DFT results

Eu3(PO4)2 in P-3m1 was studied in r²SCAN, where its calculated energy gap equals 0.9 eV.
Within r2SCAN+rVV10, Sn$_{2}$P$_{2}$S$_{6}$ (tin hexathiohypodiphosphate) in P-31c, #163 is found to have a density of 3.28 g/cm³, an E$_{compound}$ − E$_{competing}$ phases of 83 meV/atom and an atomisation energy per atom of 3.59 eV per atom. When Sn2P2S6 (monoclinic, second modification) is measured, the density is 3.56 g/cm³.
post-perovskite manganic oxide in Cmcm, #63 was studied in r2SCAN+U, where its shear modulus G equals 71 GPa and its Young's modulus of elasticity equals 190 GPa.
K2CuTaSe4 in Fddd was studied in HSE06, where its net spin moment equals 0.0 Bohr magnetons per atom.
Within r2SCAN+rVV10, LiCuNbBr7 in C2 is found to have a V/N of 27 Å³ per atom.
Within r²SCAN, Cs2NaFe3As4 in Ibam is found to have a net spin moment of 1.5 Bohr magnetons per atom.
La6Pt3Cd2As7 in R3m was studied in r²SCAN, where its bulk modulus B$_{0}$ equals 86 GPa.
Within PBE, K$_{2}$LiCuTe$_{2}$ in Ibam, #72 is found to have a calculated E$_{g}$^dir of 1.35 eV.
Within r2SCAN+rVV10, TlPb$_{3}$Cl$_{9}$ in Pm-3m, #221 is found to have a density of 5.75 g/cm³, an E$_{compound}$ − E$_{competing}$ phases of 133 meV/atom and an atomisation energy per atom of 2.97 eV per atom.
Within AFQMC on cohesion (against r2SCAN), magnesite (MgCO3) in R-3c is found to have a change in cohesive energy on going from DFT to auxiliary-field QMC of -0.07 eV per atom.
reidite-type hafnium(IV) silicate was studied in PBE, where its V/N equals 10 Å³ per atom. Experiment gives HfSiO4 (I41/amd) a volume of 10.73 Å³/atom (diffraction).
Within r2SCAN+rVV10, KAgS in Fddd, #70 is found to have a bulk modulus B$_{0}$ of 32 GPa.
Within r²SCAN, BaSrMgWO6 in F-43m is found to have a calculated energy gap of 3.3 eV.
Within HSE06, KLiF2 in C2/c is found to have a V/N of 15 Å³ per atom.
Li2Ba2MnO4F3 in P-421m was studied in r²SCAN, where its largest atom-resolved magnetic moment equals 1.48 μB, its saturation magnetisation μ_0M_s equals 0.00 T and its energy advantage of parallel spin alignment over the best alternative arrangement equals -1 meV per magnetic atom.
Within r2SCAN+rVV10, Fe$_{2}$Al$_{3}$S$_{7}$ in P1, #1 is found to have a largest atom-resolved magnetic moment of 3.52 μB, a saturation magnetisation μ_0M_s of 0.05 T and an energy advantage of parallel spin alignment over the best alternative arrangement of -83 meV per magnetic atom.